According to r²SCAN, ordered In₀.₅Ga₁.₅O₃ in Cm has a D_calc of 6.12 g/cm^3, a decomposition energy ΔEd (compound minus competing phases) of 23 meV per atom and an atomisation energy per atom of 4.80 eV per atom.

At the r²SCAN level, Ge1 O5 Sr1 Zr1 in C2/c shows a total (electronic + ionic) dielectric constant of 18.2.

At the Boltzmann equation in r2SCAN, with In's mass set to 27 level, Al1 In1 O3 in P6₃/mmc (temperature: 300, mass of: In, mass: 27.0) shows an average lattice thermal conductivity at 300 K (BTE, r2SCAN) with the atomic mass of one element changed of 40.73 W m⁻¹ K⁻¹, a largest principal value of the r2SCAN BTE lattice thermal conductivity tensor at 300 K with the mass of one element artificially altered of 41.07 W m⁻¹ K⁻¹, a κ_lat along the lowest-conductivity axis (T = 300 K, BTE, r²SCAN, mass of one atomic species changed) of 40.06 W m⁻¹ K⁻¹, a κ_lat anisotropy ratio (max/min) at 300 K from the r2SCAN phonon BTE with mass substitution on a single element of 1.03, an orientationally averaged lattice thermal conductivity κl at 300 K with monoisotopic elements and mass substitution on one species (Peierls–Boltzmann equation, r2SCAN) of 40.79 W m⁻¹ K⁻¹ and a r²SCAN BTE mode-averaged phonon linewidth normalized by frequency at 300 K with mass substitution on one element of 0.85 %.

At the HSE06 level, La2 S2 Se1 in P3̄m1 shows a largest eigenvalue of the HSE06 κl tensor at 300 K of 2.71 W m⁻¹ K⁻¹.

According to HSE06, gamma-SeO₂ has a theoretical direct gap Eg^dir of 5.28 eV.

At the r²SCAN level, ordered Sn₀.₇₅Ge₀.₂₅O₂ in Immm shows a formation energy from the elements of -1.82 eV per atom.

At the HSE06 level, HoAsO4 in I41/amd (remark: 4f moments left out) shows a total magnetic moment per atom of 0.00 μB per atom.

According to r²SCAN, the (111̄) face of O8 Sr3 Ta2 in C2/c has a surface energy of 0.62 J m-2.

According to HSE06, Mg1 O3 Zr1 in R3c (temperature: 300) has a component of the lattice thermal conductivity tensor along c at 300 K (DFT-HSE06, BTE) of 11.13 W m⁻¹ K⁻¹.

According to r²SCAN, Cu2 S1 Si1 Te3 Zn1 in Cm has a theoretical Kane energy EP of the lowest direct interband transition of 1.06 eV.

According to r²SCAN, Au4 Ca3 La3 in Amm2 has a total magnetic moment per atom of 0.00 μB per atom.

According to r2SCAN+rVV10, C2 Mn5 in C2/c has a total magnetic moment per atom of 0.18 μB per atom.

At the HSE06 level, Al1 Ca1 Nd1 O4 in I4mm (remark: 4f levels left out) shows a theoretical bandgap of 4.61 eV.

At the r2SCAN+rVV10 with the gap of HSE06, with independent particles level, Cd1 Hg2 S3 in Cc shows a highest principal refractive index n_max (1550 nm) of 2.87.

According to HSE06, Ag2 B1 Ga1 Se4 in I4̄ has an aa component of the lattice thermal conductivity tensor at 300 K (phonon Boltzmann equation, DFT-HSE06) of 0.94 W m⁻¹ K⁻¹, a lattice contribution to the thermal conductivity along b at 300 K (Boltzmann transport, HSE06 hybrid functional) of 0.94 W m⁻¹ K⁻¹, a component of the lattice thermal conductivity tensor along c at 300 K (DFT-HSE06, BTE) of 0.74 W m⁻¹ K⁻¹, a phonon MFP at 50% of cumulative κL at 300 K from the HSE06 Boltzmann transport equation of 11.7 nm, a κL,avg (300 K, isotopically pure, BTE, HSE06) of 0.88 W m⁻¹ K⁻¹ and a relative contribution of four-phonon processes to the scattering of heat-carrying modes at 300 K, from the Boltzmann transport equation with HSE06 of 25.0 %.

At the r2SCAN+rVV10 level, the (01-12) surface of Nd2O3 in P-3m1 shows a surface energy of 1.27 J m-2.

At the Boltzmann equation in PET-MAD, on a structure that the potential relaxed and DFT didn't level, Ag1 Al1 Cd1 Te3 in Cm (temperature: 300) shows a coherence fraction κC/κL at 300 K (MLIP, BTE) of 2.29 %, a four-phonon scattering fraction for heat-carrying phonons at 300 K (BTE, MLIP) of 20.9 %, a phonon mean free path at 50% cumulative lattice thermal conductivity at 300 K (BTE, machine-learning potential) of 87.0 nm, a κph(300 K) along a from Boltzmann transport with a machine-learned force field of 2.44 W m⁻¹ K⁻¹, a κph,b (300 K, MLIP + BTE) of 2.55 W m⁻¹ K⁻¹ and a lattice thermal conductivity κL in the c direction at 300 K from the phonon BTE with a machine learning interatomic potential of 2.43 W m⁻¹ K⁻¹.

At the r²SCAN level, TaMo2C2 in R-3m shows a formation energy from the elements of -0.29 eV per atom.

According to r²SCAN, S2 Sc3 Se1 in P6₃/mmc has a D_calc of 4.15 g/cm^3, a decomposition energy ΔEd (compound minus competing phases) of 28 meV per atom, an atomisation energy per atom of 5.44 eV per atom and a density of states at the Fermi level of 0.63 per eV per atom.

According to r2SCAN+rVV10, Cu1 Ga1 Mg2 Te4 in I4̄2m has a volume per atom of 30.1 Å³/atom.

At the r²SCAN level, rhombohedral Al₄C₃ shows a lattice thermal conductivity along the most conductive direction at 300 K (BTE, r2SCAN) of 28.53 W m⁻¹ K⁻¹ and a bulk-normalised phonon thermal conductivity κph/κph,bulk at grain size d = 50 nm and T = 300 K (r2SCAN) of 47.8 %.

At the HSE06 level, K4 O12 W3 Zn1 in P1̄ shows a formation energy from the elements of -2.15 eV per atom.

At the AMSET without the carriers' screening of phonons (r2SCAN's bands fitted to HSE06's, with spin-orbit coupling) level, rock-salt SrTe in Fm-3m shows a μe (AMSET, 900 K) of 12 cm²/(V s), an AMSET-calculated power factor (PF) at 900 K, maximised over electron concentration of 13.3 μW/(cm K²), a thermoelectric power from AMSET for 10¹⁹ electrons/cm³ at 900 K of -430 μV K⁻¹, a peak dimensionless figure of merit for electron carriers at 900 K with an assumed phonon thermal conductivity κph of 0.71, an electron mobility μe at 900 K along the second-highest-mobility axis (AMSET) of 12 cm²/(V s) and a polar optical phonon scattering rate of electrons in the pure crystal at 900 K of 374.3 per ps.

According to linear response in r2SCAN, C2 N1 Ti3 in P3̄m1 has an electron-phonon coupling constant λ of 0.32.

At the r²SCAN level, Bi2 Cd1 in Pnnm shows a D_calc of 9.42 g/cm^3, a decomposition energy ΔEd (compound minus competing phases) of 79 meV per atom, an atomisation energy per atom of 1.80 eV per atom and a density of states at the Fermi level of 0.45 per eV per atom.

At the r2SCANh level, hatchite (TlAgPbAs₂S₅) shows a total magnetic moment per atom of 0.00 μB per atom.

At the r²SCAN level, Co1 Mg1 Y4 in F4̄3m shows a D_calc of 4.58 g/cm^3, a decomposition energy ΔEd (compound minus competing phases) of 19 meV per atom, an atomisation energy per atom of 3.88 eV per atom and a density of states at the Fermi level of 0.85 per eV per atom.

According to HSE06, Bi2 Ca1 Mg2 in P3̄m1 has an aa component of the lattice thermal conductivity tensor at 300 K (phonon Boltzmann equation, DFT-HSE06) of 4.34 W m⁻¹ K⁻¹, a lattice contribution to the thermal conductivity along b at 300 K (Boltzmann transport, HSE06 hybrid functional) of 4.34 W m⁻¹ K⁻¹, a component of the lattice thermal conductivity tensor along c at 300 K (DFT-HSE06, BTE) of 4.59 W m⁻¹ K⁻¹, a phonon MFP at 50% of cumulative κL at 300 K from the HSE06 Boltzmann transport equation of 56.4 nm, a κL,avg (300 K, isotopically pure, BTE, HSE06) of 4.45 W m⁻¹ K⁻¹ and a relative contribution of four-phonon processes to the scattering of heat-carrying modes at 300 K, from the Boltzmann transport equation with HSE06 of 12.2 %. Experiment gives it a thermal conductivity of 2.91 W/(m K) (polycrystal, 295 K, less the electrons' part, measured total less Wiedemann-Franz electronic part).

According to r²SCAN, the (100) face of Cu1 Na2 P1 in Cmcm has a VBM depth below vacuum of 2.34 eV.

According to r²SCAN, the (213̄0) face of B1 Si2 Ti6 in P6̄2m has a surface energy of 2.52 J m-2.

According to Boltzmann equation in r2SCAN, half-Heusler ScNiSb has a coherence fraction κC/(κP + κC) at 300 K from r2SCAN BTE calculations of 0.35 %, a max/min LTC anisotropy at 300 K (DFT-r2SCAN + BTE) of 1.00, a lowest directional κL at 300 K (r2SCAN, phonon BTE) of 14.39 W m⁻¹ K⁻¹, a r2SCAN Boltzmann-equation mean phonon linewidth relative to frequency at 300 K of 0.47 % and a direction-averaged lattice contribution to the thermal conductivity at 300 K from Boltzmann transport theory at the r2SCAN level of 14.39 W m⁻¹ K⁻¹. When ScNiSb (F-43m) is measured, the thermal conductivity is 8.1 W/(m K) (295 K, measured total).

At the r2SCAN+rVV10 level, the (112̄3) face of As1 In3 Se3 in R3m shows a surface energy of 0.31 J m-2.